Simulation summary

## monoclinic Tl4UO2(CO3)3 (space group C2/c, #15)
hybrid DFT (HSE06) results
calculated band gap: 3.48 eV

## rock-salt MgSe (space group Fm-3m)
hybrid DFT (HSE06) results
calculated band gap: 2.65 eV
measured: MgSe (zinc blende, F-43m): band gap 4.05 eV (300 K)

## tetragonal MgGaRhO4 (space group P4122, #91)
hybrid DFT (HSE06) results
calculated band gap: 3.14 eV

## GaAl7O12 (space group R-3)
GW (G0W0@r²SCAN) results
calculated band gap: 8.84 eV

## Ca8Mg2Ag (space group C2/m)
DFT (r2SCAN) results
calculated band gap: 0.00 eV

## orthorhombic Ba2AlSbS5 (space group Pnma, #62)
hybrid DFT (HSE06) results
calculated band gap: 3.30 eV
measured: band gap 2.57 eV (powder, 295 K, diffuse reflectance)

## CuZrTiS4 (space group Imma)
hybrid DFT (HSE06) results
calculated band gap: 0.06 eV

## monoclinic Cs2NbSe2S (space group C2/m, #12)
hybrid DFT (HSE06) results
calculated band gap: 1.83 eV